DFT results

| crystal | space group | case | method | remark | cell volume per atom [A^3/atom] | experiment |
|---|---|---|---|---|---|---|
| PdNi2Ga | P4/mmm | - | AM05 | - | 12.1 | - |
| HfIn2 | P4/mmm | - | HSE03 | - | 23.8 | - |
| CdHg5Se2Te4 | Cm | at 2 GPa | r²SCAN+rVV10 | - | 31.4 | - |
| CuAg | P6/mmm | - | DFT-HSE06 | - | 17.2 | - |
| SrPtO3 | Imma | - | DFT-r2SCAN | - | 12.5 | - |
| Mg3La3Cu2AuZn3 | Imm2 | - | PET-OMat-S (machine-learned potential) | - | 21.8 | - |
| In4NP2Sb | P-4m2 | - | SevenNet-l3i5 (machine-learned potential) | - | 25.3 | - |
| tetragonal Cu2CdGeSe4 | - | - | DFT (LDA) | - | 21.9 | - |
| CuAgCdSnS2Se2 | P1 | - | DFT-r2SCAN | - | 24.4 | - |
| Ta4Nb3W | P4/mmm | - | vdW-DF3-opt2 | - | 17.5 | - |
| Heusler ScCo2Sn | - | (001) biaxial strain, ε = -1.5% | DFT-r2SCAN | - | 14.5 | unstrained ScCo2Sn (Fm-3m): volume = 14.81 Å³/atom (diffraction) |
| D022 TaNi3 | - | (001) biaxial strain, ε = -1.2% | DFT-r2SCAN | - | 11.9 | unstrained TaNi3 (I4/mmm): volume = 12.26 Å³/atom (diffraction) |
| MgCuCd2Se4 | I-42m | - | HISS | - | 25.7 | - |
| Zn2Hg2SeTe3 | P3m1 | - | MACE-MPA-0 (machine-learned potential) | - | 31.8 | - |
| Ge5S4Se | R-3m | - | DFT-r2SCAN | - | 20.1 | - |
| Cs2NaSbBr6 | Fm-3m | - | SevenNet-0 (machine-learned potential) | - | 38.7 | - |
| MgNbIrNi | F-43m | - | DFT (LDA) | - | 14.4 | - |
| K3Cu3P2 | R-3m | - | WC | - | 22.1 | volume = 23.53 Å³/atom (diffraction) |
| Mg8Cu2AlZn | P422 | under uniaxial strain of +0.5% in the [001] direction | DFT-PBEsol | - | 18.8 | - |
| CaZnSn | F-43m | - | MS1 | - | 25.0 | CaZnSn (P63mc): volume = 23.86 Å³/atom (diffraction) |
| Mg2In3GaO8 | R-3m | (11-20) biaxial strain, ε = -3.6% | MACE-MPA-0 (machine-learned potential) | - | 12.1 | - |
| VIr2Zn | P4/mmm | - | DFT-r2SCAN | - | 13.7 | - |
| Ta3NbCo4Ge4 | P-43m | - | OFR2 | - | 15.0 | - |
| MnP-type NiSi | - | under uniaxial strain of -2% in the [001] direction | DFT-r2SCAN | - | 11.8 | unstrained NiSi (Pnma): volume = 12.15 Å³/atom (diffraction) |
| InSbS3 | Pnma | - | SOGGA | - | 22.7 | - |
| Al2O3 | P63/mmc | at 4 GPa | AM05 | - | 9.0 | Al2O3 (R-3c) at ambient pressure: volume = 8.50 Å³/atom (diffraction) |
| MoPd4 | I4/m | - | DFT-HSE06 | - | 14.7 | - |
| In2B4As3N3 | P3m1 | - | PET-OMAD-S (machine-learned potential) | - | 12.3 | - |
| CoB | Cmcm | - | r²SCAN+rVV10 | - | 7.6 | CoB (Pnma): volume = 7.86 Å³/atom (diffraction) |
| ZnTiO3 | Cmc21 | - | rigid-ion Morse (force field) | doubtful: it relaxed to a cell whose proportions differ from the given one's by over 8% | 10.3 | - |
| AgZn2Al | I-4m2 | - | PET-OMat-S (machine-learned potential) | - | 16.0 | - |
| GeS2 | P21 | - | PET-MAD-S 1.6 (machine-learned potential) | - | 25.4 | GeS2 (I-42d): volume = 22.88 Å³/atom (diffraction) |